Calculated properties

phase III KNO3, +1% biaxial strain in the (10-10) plane | DFT-PBEsol | lowest Γ-point phonon frequency excluding acoustic modes (imaginary reported as negative) 88.27 1/cm
orthorhombic Pd3 Rb2 Se4 (space group Fmmm) | SevenNet-l3i5 (machine-learned potential) | lowest Γ-point phonon frequency excluding acoustic modes (imaginary reported as negative) 36.99 1/cm
orthorhombic Ge1 O2 (space group Pbca), on the lattice of TiO2 | DFT-r2SCAN | lowest Γ-point phonon frequency excluding acoustic modes (imaginary reported as negative) 125.1 1/cm | average high-frequency dielectric constant 4.394 | static refractive index n(0) averaged over directions 2.096; vs experiment: unstrained Ge1 O2 (P42/mnm): electronic permittivity 4.1 (in the basal plane); unstrained Ge1 O2 (amorphous): refractive index 1.607 (at 589 nm)
AgScTe2 (space group P-4m2) | DFT-PBEsol | lowest Γ-point phonon frequency excluding acoustic modes (imaginary reported as negative) 21.56 1/cm
monoclinic As2 Pd1 Pt1 Sr2 (space group Pc) | DFT-r2SCAN | lowest Γ-point phonon frequency excluding acoustic modes (imaginary reported as negative) 64.38 1/cm
tetragonal ordered Mg0.5Cd0.25Zn0.25O (space group I-42m), +1.6% biaxial strain in the (001) plane | r²SCAN+D3(BJ) | lowest Γ-point phonon frequency excluding acoustic modes (imaginary reported as negative) 128.2 1/cm | average high-frequency dielectric constant 3.694 | static refractive index n(0) averaged over directions 1.922
tetragonal Cs2 Se4 Tl1 V1 (space group I-42m), -2.25% uniaxial strain along [110] | MACE-MPA-0+D3(BJ) (machine-learned potential) | lowest Γ-point phonon frequency excluding acoustic modes (imaginary reported as negative) 25.81 1/cm
trigonal Hg2 Mg1 Se1 Te2 (space group P3m1) | DFT-r2SCAN | lowest Γ-point phonon frequency excluding acoustic modes (imaginary reported as negative) 19.88 1/cm | average κ_L at room temperature 0.990 W m-1 K-1 | lattice thermal conductivity perpendicular to the c axis at room temperature 1.107 W m-1 K-1 | c-axis κ_lat at room temperature 0.755 W m-1 K-1 | κ_l,avg (300 K, no isotope scattering) 0.994 W m-1 K-1
tetragonal Al1 Ni2 (space group I4/mmm), on the lattice of Pt2Al | DFT-PBEsol | lowest Γ-point phonon frequency excluding acoustic modes (imaginary reported as negative) 95.32 1/cm | e-ph resistivity at room temperature (I ∥ ab) 15.34 μΩ-cm | ρ_ph(300 K) along c 17.50 μΩ-cm | λ 0.315 | electronic mean free path ℓ at room temperature 6.151 nm
tetragonal Ag2 Cd1 Te4 V1 (space group I-42m), -1.5% uniaxial strain along [001] | DFT-PBEsol | lowest Γ-point phonon frequency excluding acoustic modes (imaginary reported as negative) 29.29 1/cm
hexagonal ordered ZrSe1.5Te0.5 (space group P-6m2) | r²SCAN+rVV10 | lowest Γ-point phonon frequency excluding acoustic modes (imaginary reported as negative) 11.11 1/cm
PbBi2ZrO6 (space group R3) | DFT-PBEsol | lowest Γ-point phonon frequency excluding acoustic modes (imaginary reported as negative) 76.58 1/cm | average high-frequency dielectric constant 6.756 | static refractive index n(0) averaged over directions 2.599 | birefringence n_∥ − n_⊥ relative to the optic axis -0.123
BaSiF6 (space group R-3m) | DFT-HSE06 | lowest Γ-point phonon frequency excluding acoustic modes (imaginary reported as negative) 35.91 1/cm
CaFI (space group P4/nmm) | DFT-PBEsol | lowest Γ-point phonon frequency excluding acoustic modes (imaginary reported as negative) 53.37 1/cm | average high-frequency dielectric constant 3.842 | average κ_L at room temperature 2.951 W m-1 K-1 | lattice thermal conductivity perpendicular to the c axis at room temperature 4.238 W m-1 K-1 | c-axis κ_lat at room temperature 0.377 W m-1 K-1 | κ_l,avg (300 K, no isotope scattering) 2.955 W m-1 K-1
cubic Nb1 Rh1 Sb1 (space group F-43m) | DFT-r2SCAN | lowest Γ-point phonon frequency excluding acoustic modes (imaginary reported as negative) 166.6 1/cm | direction-averaged CLTE at room temperature 8.757 10⁻⁶/K | Grüneisen γ(300 K) 2.105
Sc2S3 (space group Pbcn) | DFT-r2SCAN | lowest Γ-point phonon frequency excluding acoustic modes (imaginary reported as negative) 60.97 1/cm